InAl3BAs5(11-20) surface [R3m], 3.9 Å film / HISS / calculated band gap 2.35 eV
Au2Ag8In [C2/m] / HISS / calculated band gap 0.00 eV
Fr2ThI6 [P-3m1] / hybrid DFT (HSE06) / calculated band gap 4.09 eV
AgAlSTe [I212121] / TASK / calculated band gap 2.39 eV
TlHBr2, (100) slab, about 7 Å thick (on the ordered crystal's own axes), with Cl for the outermost Br / HISS+SOC / calculated band gap 3.69 eV
SrSn2As2 [R-3m] / MGGAC (remark: doubtful: the gap is so narrow that the bands may be crossed or inverted) / calculated band gap 0.12 eV
Mg8Pt4Pd2ZnIn [P2/m] / DFT-PBEsol / calculated band gap 0.00 eV
Cr2Rh3Pt4 [C2/m], (100) surface, 8.1 Å film / DFT (r2SCAN) (remark: not the ground state; doubtful) / calculated band gap 0.00 eV
CsTlTe [P3m1] / hybrid DFT (HSE06) / calculated band gap 2.14 eV
Ge3Sn4Si [I-42m] / DFT-PBEsol / calculated band gap 0.00 eV
Li3SbNi2O6 [C2/m] / r2SCAN+SOC / calculated band gap 2.74 eV
Ca2RhN2 [I4/mmm] / hybrid DFT (HSE06) / calculated band gap 0.00 eV
Pd2Au3CuSn6(10-10) surface [P-3m1], 7.2 Å film / hybrid DFT (HSE06) / calculated band gap 0.00 eV
Ni2AlP(010) surface [P2_1/c], 8.2 Å film / DFT (r2SCAN) / calculated band gap 0.00 eV
Ga4Se3S [Cm], freestanding sheet, 2 layers / DFT (r2SCAN) / calculated band gap 2.11 eV
Ba4Cu3 [C2/m] / HISS / calculated band gap 0.00 eV
Ga3Al3SbP2As3 [Cm] / evGW0@PBEsol / calculated band gap 1.62 eV
LaCoSb2 [P4/nmm] / HSE03 / calculated band gap 0.00 eV
Sr2Au2PAs [P-6m2] / hybrid DFT (HSE06) / calculated band gap 0.00 eV
CaAuInGa(010) surface [Cmc2_1], 10.5 Å film / DFT (LDA) / calculated band gap 0.00 eV
Mg8SiSn3, (111) film, about 12 Å thick, with Cd for the outermost Mg / HLE16 / calculated band gap 0.00 eV
TiGeO4, (100) slab, about 9 Å thick (on the ordered crystal's own axes), with Hf for the outermost Ti / DFT-PBEsol / calculated band gap 2.48 eV
Au2InSn, (11-20) film, about 8 Å thick (on the ordered crystal's own axes) / HSE03 / calculated band gap 0.00 eV
Ag3Al5 [Cm], (010) surface, 4.4 Å film / DFT (r2SCAN) / calculated band gap 0.00 eV
Pt7Pd2(0001) surface [P-31m], 20.3 Å film / DFT (LDA) / calculated band gap 0.00 eV
Sc3RuCoGa4 [P-6] / r2SCAN+rVV10 / calculated band gap 0.00 eV
stannite Ag2CdGeSe4(100) surface, 8.8 Å film / HISS+SOC / calculated band gap 1.50 eV
Al4NP3(11-20) surface [R3m], 9.2 Å film / DFT (LDA) / calculated band gap 1.05 eV
In3GaAs4 [P3m1], (11-20) surface, 10.5 Å film / DFT-PBEsol / calculated band gap 0.87 eV [measured: bulk In0.75Ga0.25As (alloy, F-43m): band gap = 0.57 eV (12 K, band-to-band photoluminescence peak)]
ZrRh2, (100) slab, about 11 Å thick, with Ru for the outermost Rh / hybrid DFT (HSE06) / calculated band gap 0.00 eV
InGa4BP6 [Cm] / hybrid DFT (HSE06) / calculated band gap 1.38 eV
Li4H16As3PC4O12 [P1] / rVV10 (remark: doubtful: the cell isn't fully relaxed) / calculated band gap 4.22 eV